First-principles data

Q: What does HSE06 give for K3Ba(C2)(CN)3 (Amm2)?
A: The theoretical direct gap Eg^dir is 4.02 eV.

Q: What does HSE06 give for BeAlF5 (P4/n, #85)?
A: The theoretical direct gap Eg^dir is 10.87 eV.

Q: What does PBEsol give for B2 CsBr?
A: The theoretical direct gap Eg^dir is 4.45 eV.
Experimentally, it has a band gap of 7.3 eV (CsCl type, mostly low-temperature values).

Task: estimate the r²SCAN result for GaPO4 (C2, #5).
Answer: theoretical direct gap Eg^dir 5.50 eV
In the lab, GaPO4 (P3121) shows a band gap of 7.1 eV.

Q: What does HSE06 give for TlScTe2 (R-3m, #166)?
A: The theoretical direct gap Eg^dir is 1.09 eV.

Task: estimate the HSE06 result for Rb2NaIrF6 (Fm-3m, #225).
Answer: theoretical direct gap Eg^dir 4.58 eV

Task: estimate the r2SCAN+U result for BaMnO2 (R-3m).
Answer: theoretical direct gap Eg^dir 2.01 eV

Q: What does HSE06 give for Cd3C2O5(CO3)2 (C2, #5)?
A: The theoretical direct gap Eg^dir is 4.93 eV.

Task: estimate the HSE06 result for YAuTe2 (P-421m, #113).
Answer: theoretical direct gap Eg^dir 0.85 eV

Task: estimate the HSE06 result for CaMgN2 (P63/mmc, #194).
Answer: theoretical direct gap Eg^dir 1.37 eV and density ρ 3.17 g/cm3

Task: estimate the HSE06 result for Cs2PoO3 (P63, #173).
Answer: theoretical direct gap Eg^dir 4.99 eV

Q: What does HSE06 give for Zn4TlAs3 (P4/mmm, #123)?
A: The theoretical direct gap Eg^dir is 0.81 eV.

Q: What does r²SCAN give for Al2(CN2)3 (R-3c)?
A: The theoretical direct gap Eg^dir is 3.44 eV.

Task: estimate the HSE06 result for RbAgPdF6 (F-43m, #216).
Answer: theoretical direct gap Eg^dir 2.27 eV

Task: estimate the HSE06 result for Na2RuSbO6 (R-3, #148).
Answer: theoretical direct gap Eg^dir 2.36 eV and density ρ 4.78 g/cm3

Q: What does r2SCAN+U give for Ca3Fe2O5Cl2 (I4/mmm, #139)?
A: The theoretical direct gap Eg^dir is 2.68 eV.
In the lab, it shows a band gap of 2.08 eV (ellipsometry).

Q: What does HSE06 give for CsNdTe2 (R-3m, #166) (remark: 4f levels left out)?
A: The theoretical direct gap Eg^dir is 2.60 eV.

Q: What does HSEsol give for RbLiMg2Bi2 (P4/nmm)?
A: The theoretical direct gap Eg^dir is 1.14 eV, the density ρ is 5.14 g/cm3 and the E_compound − E_competing phases is 6 meV/atom.

Task: estimate the r²SCAN result for EuZr(BO3)2 (P63/m, #176).
Answer: theoretical direct gap Eg^dir 0.76 eV

Q: What does r²SCAN give for RbNbWO6 (Ima2, #46)?
A: The theoretical direct gap Eg^dir is 3.44 eV.

Q: What does HSEsol give for Cs2KI3 (C2/m, #12)?
A: The theoretical direct gap Eg^dir is 4.81 eV, the theoretical energy gap including spin-orbit interaction is 4.47 eV, the density ρ is 3.67 g/cm3 and the E_compound − E_competing phases is 9 meV/atom.

Q: What does HSE06 give for OsRhSb5Se (P1, #1)?
A: The theoretical direct gap Eg^dir is 0.33 eV.

Task: estimate the HSE06 result for Cs3Ho2F9 (R3m, #160) (remark: 4f levels left out).
Answer: theoretical direct gap Eg^dir 8.96 eV

Q: What does HSE06 give for CuTeSeCl (P21/c, #14)?
A: The theoretical direct gap Eg^dir is 1.46 eV.

Task: estimate the HSE06 result for t-LaNbO4.
Answer: theoretical direct gap Eg^dir 5.93 eV, density ρ 5.80 g/cm3 and E_compound − E_competing phases -84 meV/atom
As measured, LaNbO4 (C2/c) has an optical gap of 4.35 eV (from a fit that allows for excitons, at an unstated temperature, by diffuse reflectance, on a powder). As measured, LaNbO4 (monoclinic, C2/c) has a density of 5.906 g/cm³ (powder, X-ray density, XRD unit cell).

Q: What does r2SCAN+rVV10 give for LiScSi (F-43m, #216)?
A: The theoretical direct gap Eg^dir is 0.95 eV.

Task: estimate the HSE06 result for ordered Na0.5Li0.5BaF3 (Fm-3m, #225).
Answer: theoretical direct gap Eg^dir 8.48 eV

Task: estimate the HSE06 result for β-NaVO3 (Pnma, #62).
Answer: theoretical direct gap Eg^dir 4.71 eV
In the lab, NaVO3 (C2/c) shows a band gap of 3.1 eV (powder, 295 K, diffuse reflectance).

Task: estimate the HSE06 result for Sm2Be2SiO7 (P-421m) (remark: 4f levels left out).
Answer: theoretical direct gap Eg^dir 6.87 eV

Q: What does r2SCAN+rVV10 give for V5O4(PO4)2 (P-1, #2)?
A: The theoretical direct gap Eg^dir is 0.39 eV.

Task: estimate the r2SCAN+rVV10 result for Li4CrReO6 (C2).
Answer: theoretical direct gap Eg^dir 0.29 eV

Q: What does HSE06 give for YBiTe3 (R3m, #160)?
A: The theoretical direct gap Eg^dir is 1.29 eV.